Computed values

Formula & Case & observed & Functional & Remark & Largest spin moment on one atom [μB] & Energy relative to the unstrained cell [meV/atom] & Mean in-plane stress, positive in tension [GPa] \\
\hline
orthorhombic YCrO₃ & +3% biaxial strain in the (001) plane & unstrained YCrO3 (orthorhombic perovskite, Pnma): ordered moment = 2.45 μB (for Cr, 12 K, neutron powder diffraction) & PBEsol & not the ground state & 2.348 & 18.87 & 9.169 \\